Calculated properties

## CsAsTeO6 (space group P312)
HSE06 hybrid DFT results
computed bandgap: 4.79 eV

## HfNI (space group R-3m)
HSE06 hybrid DFT results
computed bandgap: 1.75 eV

## InNaSe$_2$ (space group R-3m, no. 166)
HSE06 hybrid DFT results
computed bandgap: 1.84 eV

## BiNiO3 (space group R3c)
r2SCAN meta-GGA results
computed bandgap: 0.54 eV
expt.: BiNiO3 (triclinic distorted perovskite, P-1): band gap 1.1 eV (powder, soft X-ray emission and absorption)

## La2ScCl9 (space group P63)
HSE06 hybrid DFT results
computed bandgap: 5.52 eV

## TlCdF3 (space group R3m)
r2SCAN meta-GGA results
computed bandgap: 4.53 eV

## KO$_2$Rb (space group Imm2, no. 44)
HSE06 hybrid DFT results
computed bandgap: 3.61 eV

## LiAlSi2O6 (space group I-4)
HSE06 hybrid DFT results
computed bandgap: 7.42 eV

## AgNdTe$_2$ (space group P-3m1, no. 164)
HSEsol results
remark: 4f levels left out
computed bandgap: 0.85 eV

## F$_6$NaScTl$_2$ (space group Fm-3m, no. 225)
DD-r2SCANH with spin-orbit coupling results
computed bandgap: 7.17 eV

## CoNaO$_4$Ti (space group P2$_1$/m, no. 11)
r2SCAN meta-GGA results
computed bandgap: 1.61 eV

## Ba$_2$BrCl$_2$Te (space group I4/mmm, no. 139)
HSE06 hybrid DFT results
computed bandgap: 2.45 eV